First-principles data

r2SCAN+rVV10 predicts that NRuSr [P4₂/mmc, #131] (remark: the magnetic order is undecided) has a maximum local magnetic moment of 0.22 μB, a volume magnetization μ0M of 0.00 T, a magnitude of the spin polarization at the Fermi level of 0.0 % and an energy advantage of parallel spin alignment over the best alternative arrangement of -1 meV per magnetic atom. r2SCAN+rVV10 gives IrKSr [P3̄m1, #164] (remark: the magnetic order is undecided) a maximum local magnetic moment of 0.60 μB, a volume magnetization μ0M of 0.00 T, a magnitude of the spin polarization at the Fermi level of 0.0 % and an energy advantage of parallel spin alignment over the best alternative arrangement of -4 meV per magnetic atom. r2SCAN+U+rVV10 predicts that Na2VBr2Cl2 [Cmmm] has a maximum local magnetic moment of 2.52 μB, a volume magnetization μ0M of 0.00 T and an energy advantage of parallel spin alignment over the best alternative arrangement of -5 meV per magnetic atom. r2SCAN+U gives CuNiF6 [R-3] a maximum local magnetic moment of 2.17 μB and a volume magnetization μ0M of 0.13 T. r2SCAN predicts that LiCo2P2 [I4/mmm] (remark: the magnetic order is undecided) has a maximum local magnetic moment of 0.17 μB, a volume magnetization μ0M of 0.05 T, a magnitude of the spin polarization at the Fermi level of 23 % and an energy advantage of parallel spin alignment over the best alternative arrangement of 3 meV per magnetic atom. r2SCAN+U predicts that CoF₅Li₃ [P2₁, #4] has a maximum local magnetic moment of 2.64 μB, a volume magnetization μ0M of 0.00 T and an energy advantage of parallel spin alignment over the best alternative arrangement of -1 meV per magnetic atom. Experiment gives FeHO2 (goethite, Pnma) an ordered moment of 3.8 μB (for Fe) and a saturation magnetisation of 0.0025 T (weak parasitic ferromagnetism, approximate). r2SCAN+U predicts that epsilon-FeHO₂ has a maximum local magnetic moment of 3.92 μB, a volume magnetization μ0M of 0.00 T and an energy advantage of parallel spin alignment over the best alternative arrangement of -192 meV per magnetic atom. r2SCAN+rVV10 gives marcasite NaO₂ a maximum local magnetic moment of 0.31 μB, a volume magnetization μ0M of 0.00 T and an energy advantage of parallel spin alignment over the best alternative arrangement of -10 meV per magnetic atom. PBE predicts that CGeMn₃ [R3̄m, #166] has a maximum local magnetic moment of 1.46 μB, a volume magnetization μ0M of 0.00 T, a magnitude of the spin polarization at the Fermi level of 0.0 % and an energy advantage of parallel spin alignment over the best alternative arrangement of -26 meV per magnetic atom. r2SCAN predicts that Li₄O₅Tc [I4/m, #87] has a maximum local magnetic moment of 0.49 μB, a volume magnetization μ0M of 0.00 T, a magnitude of the spin polarization at the Fermi level of 0.0 % and an energy advantage of parallel spin alignment over the best alternative arrangement of -4 meV per magnetic atom. r2SCAN gives CuLa₅MgPd [Amm2, #38] a maximum local magnetic moment of 0.07 μB, a volume magnetization μ0M of 0.03 T, a magnitude of the spin polarization at the Fermi level of 4 % and an energy advantage of parallel spin alignment over the best alternative arrangement of 2 meV per magnetic atom. Measurements on CoF3Na (Pnma) find an ordered moment of 2.89 μB (for Co, 4 K, powder neutron diffraction). r2SCAN+U predicts that CoF₃Na [Pnma, #62] has a maximum local magnetic moment of 2.64 μB, a volume magnetization μ0M of 0.00 T and an energy advantage of parallel spin alignment over the best alternative arrangement of -30 meV per magnetic atom. r2SCAN predicts that BaCrS3 [P63/mmc] (remark: the magnetic order is undecided) has a maximum local magnetic moment of 2.22 μB, a volume magnetization μ0M of 0.00 T, a magnitude of the spin polarization at the Fermi level of 0.0 % and an energy advantage of parallel spin alignment over the best alternative arrangement of -4 meV per magnetic atom. r2SCAN gives Be₃CuNb₂ [R3̄m, #166] (remark: the magnetic order is undecided) a maximum local magnetic moment of 0.29 μB, a volume magnetization μ0M of 0.00 T, a magnitude of the spin polarization at the Fermi level of 0.0 % and an energy advantage of parallel spin alignment over the best alternative arrangement of -3 meV per magnetic atom. r2SCAN predicts that CoRh₂Zn [Fm3̄m, #225] has a maximum local magnetic moment of 2.44 μB, a volume magnetization μ0M of 0.85 T, a magnitude of the spin polarization at the Fermi level of 81 % and an energy advantage of parallel spin alignment over the best alternative arrangement of 80.1 meV per magnetic atom. r2SCAN predicts that K₂Mn₂PSb [P4mm, #99] has a maximum local magnetic moment of 4.05 μB, a volume magnetization μ0M of 0.00 T and an energy advantage of parallel spin alignment over the best alternative arrangement of -348 meV per magnetic atom.